a PdF2-type magnesium difluoride(001) slab (slab thickness = 5.0 Å) was studied in PBE0@PBE, where its computed lowest direct bandgap equals 8.658 eV. In the lab, bulk MgF2 (P42/mnm) shows a band gap of 12.4 eV (reflectance).

a γ-titanium monoaluminide(101) slab (P4/mmm) (slab thickness = 11.5 Å) was studied in DFT-r2SCAN, where its N(E) within ~0.2 eV of E_F equals 1.061 states/eV per atom.

A neutral Rh-on-Ir antisite (site 1 of 2) in RhIr3O8 (Cmmm) (24-atom cell, from the pure elements) was studied in RPBE (remark: doubtful: it includes the strain energy of another functional's geometry), where its E_f equals -0.2 eV.

Sn substituting for Bi in LaBiO3 (R3c) (1 in 6) was studied in DFT-PBEsol, where its ΔE_sub equals 0.3 eV.

Within r2SCAN+D4, a neutral interstitial fluorine atom in magnesium metasilicate (C2/m) (relative to the pure elements, supercell of 30 atoms) (remark: doubtful: it includes the strain energy of another functional's geometry) is found to have an E_f of 1.4 eV.

Within PBE+D3(BJ), a neutral missing sulfur atom (next to 3 Zr) in ZrMoS4 (P-6m2) (24-site supercell) (remark: doubtful: the average over energy may be far from the value at the Fermi level itself, and can even change the other way) is found to have a N(E) within ~0.4 eV of E_F of 0.294 states/eV per atom.

Within DFT-r2SCAN, a neutral interstitial hydrogen atom in niobium(IV) carbide (P6_3/mmc) (36-site supercell) is found to have a N(E) within ~0.4 eV of E_F of 0.408 states/eV per atom.

Within DFT-PBEsol, a TiMoN2O2(001) slab (C2/m) (slab thickness = 6.3 Å) is found to have an ionisation energy of 6.4 eV.

Within rev-vdW-DF2, ordered GeSb2Se1.5Te2.5 (Cm) is found to have a formation energy per atom of -0.2 eV atom⁻¹.

Within PET-OMat-S (machine-learned potential), BaPbSn2S4 (C2/m) is found to have a formation energy per atom of -0.8 eV atom⁻¹.

Within vdW-DF-cx, ordered Sn0.5Ge0.5Sb2Te4 (C2/m) is found to have a formation energy per atom of -0.2 eV atom⁻¹.

A carbon atom occupying a nitrogen lattice site (next to 4 Ga) in InGa2N3 (P6_3mc) (5.56% C substitution) was studied in DFT-PBEsol, where its computed largest eigenvalue gap in the neighborhood of the Fermi level equals 0.504 eV and its computed energy of the lowest unoccupied state relative to the highest occupied state equals 0.000 eV.

an ordered Ga0.5Al0.5N(100) slab (Pmn2_1) (slab thickness = 9.4 Å) was studied in DFT-PBEsol, where its E_vac − E_CBM equals 3.5 eV.

AuCuSn2 (Imm2) was studied in PET-OMat-S (machine-learned potential), where its polycrystalline shear modulus in the Voigt-Reuss-Hill approximation equals 27.76 GPa, its E_VRH equals 74.19 GPa, its isotropic Poisson ratio (VRH) equals 0.336, its polycrystalline longitudinal elastic wave velocity v_l equals 3.437 km s⁻¹, its transverse wave speed c_T in a polycrystalline solid equals 1.707 km s⁻¹ and its Debye temperature from elastic constants equals 204.5 K.

YNbO4 (P21) was studied in DFT-PBEsol, where its hole conductivity effective mass (directional harmonic mean) equals 1.753 m_e, its polycrystalline shear modulus in the Voigt-Reuss-Hill approximation equals 78.93 GPa, its E_VRH equals 200.9 GPa, its isotropic Poisson ratio (VRH) equals 0.273 and its polycrystalline longitudinal elastic wave velocity v_l equals 6.613 km s⁻¹.

a RuVO4(010) slab (P2_1/c) (slab thickness = 4.8 Å) was studied in DFT-PBEsol, where its average nearest-neighbor distance ⟨d_NN⟩ equals 1.801 Å, its slab thickness d between the centres of the outermost atoms equals 3.818 Å and its minimum interatomic distance equals 1.702 Å.

Within GW (G0W0 from PBE), NaLi3F4 (Pm-3m) is found to have a computed band gap E_g of 11.9 eV.

an In2AlP2As(11-20) slab (P3m1) (slab thickness = 4.2 Å) was studied in PW91, where its E_vac − E_CBM equals 3.5 eV.

ZnCuRh4O8 (F-43m) was studied in DFT-PBEsol (remark: doubtful), where its formation energy per atom equals -0.9 eV atom⁻¹.

A free-standing 2D crystal of ordered InTe0.5Se0.5 (C2/m) (1 monolayer) was studied in rev-vdW-DF2, where its cleaving energy equals 0.4 J/m^2.

Within r2SCAN+rVV10, Ta5As4 (I4/m) is found to have a N(E) within ~0.4 eV of E_F of 0.334 states/eV per atom.

Ti3Co3Si2Ge (P-6) was studied in DFT-PBEsol, where its mean atomic volume equals 13 Å³/atom.

Within DFT-PBEsol, a PtPdGe2(100) slab (Pmn2_1) (slab thickness = 3.6 Å) is found to have a computed band gap E_g of 0.0 eV.

The (11-20) surface of Ga4P2AsSb (R3m) (6.0 Å film) was studied in DFT-r2SCAN (remark: doubtful: it includes the strain energy of another functional's geometry), where its surface formation energy equals 0.7 J/m^2.

Within MACE-MPA-0+D3(BJ) (machine-learned potential), Ga4N3Cl3 (Cm) is found to have a formation energy per atom of -0.7 eV atom⁻¹.

MnFe2Al (Immm) (+0.75% in-plane biaxial strain, (100)-oriented (pseudocubic {110})) was studied in DFT-r2SCAN, where its largest local spin magnetic moment μ_spin equals 3.505 μ_B.

A free-standing 2D crystal of BiSbSe2Te (R3m) (1 monolayer) was studied in r2SCAN+D4, where its E_vac − E_CBM equals 4.6 eV.

A slab cut parallel to the (11-20) plane of tungsten monophosphide (thickness ≈ 10 Å, C substituted for the outermost P) was studied in DFT-PBEsol, where its average nearest-neighbor distance ⟨d_NN⟩ equals 2.275 Å, its z_max − z_min of the atomic positions equals 7.417 Å and its substituent–host nearest-neighbor distance in the film equals 2.059 Å.

a scheelite-type CaZnF4(001) slab (slab thickness = 5.6 Å) was studied in DFT-PBE, where its surface formation energy equals 0.4 J/m^2.

The (001) surface of Ni2GeSi (P21) (9.1 Å film) was studied in DFT (LDA), where its surface formation energy equals 1.0 J/m^2.

Within WC, a neutral lattice vacancy in lonsdaleite elemental silicon (relative to the pure elements, supercell of 48 atoms) (remark: doubtful: it includes the strain energy of another functional's geometry) is found to have an E_f of 3.4 eV. Experimentally, Si (Fd-3m) has a vacancy formation energy of 3.6 eV (error 0.5 eV).

Ir3Pt (Pm-3m) was studied in DFT-PBEsol, where its formation energy per atom equals 0.1 eV atom⁻¹.